First-principles data

We ran r2SCAN on C40 tantalum disilicide ([11-20] axis strained uniaxially by +1%) and found that its c-axis lattice parameter is 6.546 Å, its density is 9.031 g/cm³, its avg. NN distance rNN is 2.567 Å, its minimum distance from Ta to its nearest neighbors is 2.603 Å, its longest Ta–neighbour distance in the first coordination sphere is 2.854 Å and its mean lateral strain ε_lat is -0.147 %. Measurements on unstrained TaSi2 (CrSi2 type, P6222) find a = 4.773, c = 6.552 Å. Measurements on unstrained TaSi2 (P6222) find a density of 9.1 g/cm³ (ceramic, 298 K). We ran WC on orthorhombic BaSr2FeO5 in Immm, no. 71 (FM) (remark: doubtful: the k-mesh, or the interpolation on it, may be too coarse) and found that its magnetic moment is 0.31 μB/atom. When CoPd4 in I4/mmm (spins parallel) is calculated with PBEsol, the cell parameter a is 2.698 Å, the c-axis lattice parameter is 18.97 Å, the density is 11.65 g/cm³ and the avg. NN distance rNN is 2.625 Å. When orthorhombic Sn5C4O in Immm, no. 71 is calculated with HSE06, the mean atomic volume is 13.7 A^3/atom. We ran PBEsol on tetragonal LiFeSe2 in I4_1/amd, no. 141 and found that its magnetic moment is 0.64 μB/atom. We ran HSE06 on K2NaUF6 in Fm-3m and found that its maximum atom-resolved spin moment is 2.303 μB. We ran SevenNet-l3i5 (machine-learned potential) on A-site-ordered perovskite YCr4Cu3O12 and found that its VRH shear modulus G is 75.91 GPa, its VRH-averaged elastic modulus E is 201.5 GPa, its single-crystal elastic constant C11 is 295.2 GPa, its single-crystal elastic constant C12 is 144.1 GPa, its single-crystal elastic constant C44 is 76.14 GPa and its νH is 0.327. When tetragonal MnGe2 in I4/mmm, no. 139 is calculated with HISS (remark: doubtful), the bulk modulus is 62 GPa. When tetragonal Fe5Pt4Mn in P4/mmm, no. 123 is calculated with PBEsol, the N(E) within ~0.2 eV of EF is 0.767 states/eV per atom, the spin polarization P close to the Fermi level is 5.38 % and the maximum atom-resolved spin moment is 2.989 μB. When triclinic C4H6N4O3S2 in P-1, no. 2 (under an applied pressure of 1 GPa) is calculated with HSE06+D3, the calculated Eg^dir is 4.529 eV. We ran rVV10 on AgCuSeO4 in I-4 (remark: without LO-TO splitting) and found that its highest Γ-point phonon frequency is 653 cm-1. We ran mBEEF on hexagonal GdH3 (gadolinium trihydride) in P6_3/mmc, no. 194 ((0001) in-plane biaxial strain of +2%) and found that its calculated Eg is 0.00 eV. In experiments on GdH3 (P-3c1), the optical gap is 2.55 eV (at an unstated temperature, by optical transmission, on a film). When hexagonal W2MoCrN4 in P-6, no. 174 is calculated with HSE06 (remark: doubtful), the calculated Eg is 0.00 eV. We ran HSE06+BSE on orthorhombic GeSiO4 in Fdd2, no. 43 ([001] axis strained uniaxially by +1.5%) and found that its lowest direct exciton binding energy is 1.277 eV and its n_BSE(589 nm) is 1.619. When β-MoNi4 is calculated with optB86b-vdW, the formation energy per atom is -0.10 eV per atom. We ran PBEsol on FeCoF6 in R-3 and found that its N(E) within ~0.2 eV of EF is 0.911 states/eV per atom, its spin polarization P close to the Fermi level is 100 %, its VRH shear modulus G is 29.18 GPa, its VRH-averaged elastic modulus E is 59.57 GPa, its single-crystal elastic constant C11 is 53.08 GPa and its single-crystal elastic constant C12 is -21.38 GPa. We ran evGW@r2SCAN on pyrite-type GeN2 in Pa-3, no. 205 ([111] axis strained uniaxially by -1%) and found that its E_onset (α = 10 μm⁻¹) is 5.375 eV, its spectral reflectance at 589 nm is 17.12 %, its refractive index at 589 nm is 2.411, its optical constant k at λ = 589 nm is 0.000, its refractive index at 193 nm is 2.971 and its optical constant k at λ = 193 nm is 0.380. We ran v2-sregTM on TiZrO4 in C2/m (remark: doubtful) and found that its me* is 3.54 m_e. We ran r2SCAN on monoclinic Hf2Ag2ZnF14 in C2/m, no. 12 and found that its cell parameter a is 8.956 Å, its b is 6.630 Å, its c-axis lattice parameter is 9.056 Å, its density is 5.585 g/cm³, its avg. NN distance rNN is 2.018 Å and its ∠(a, c) of the conventional cell is 91.17 °. We ran PBEsol on tetragonal In2CS in I-42d, no. 122 ([110] axis strained uniaxially by +4.5%) and found that its reciprocal of the direction-averaged inverse hole effective mass is 0.147 m_e, its median energy of optical transitions is 4.211 eV, its E_strain is 11.60 meV per atom and its uniaxial stress (+ tensile, − compressive) is 4.006 GPa. When tetragonal BaMgAg in P4/nmm, no. 129 is calculated with PBEsol, the N(E) within ~0.2 eV of EF is 0.825 states/eV per atom, the VRH shear modulus G is 6.70 GPa, the VRH-averaged elastic modulus E is 18.44 GPa, the single-crystal elastic constant C11 is 33.96 GPa, the single-crystal elastic constant C12 is 23.06 GPa and the single-crystal elastic constant C13 is 22.61 GPa. When trigonal InAlW2O8 in P-3m1, no. 164 is calculated with HSE06, the cell parameter a is 5.590 Å, the c-axis lattice parameter is 7.528 Å, the density is 5.197 g/cm³ and the avg. NN distance rNN is 1.886 Å. When orthorhombic C6H13ClN2 in Cmc2_1, no. 36 (under an applied pressure of 2 GPa) is calculated with HSE06+D3(BJ), the mean atomic volume is 7.3 A^3/atom. Measurements on C6H13ClN2 (Cmc21) at ambient pressure find a volume of 8.63 Å³/atom (295 K, diffraction). We ran SevenNet-l3i5+D3(BJ) (machine-learned potential) on Ag4TeF2 in I4/mmm (remark: without LO-TO splitting) and found that its highest Γ-point phonon frequency is 442 cm-1.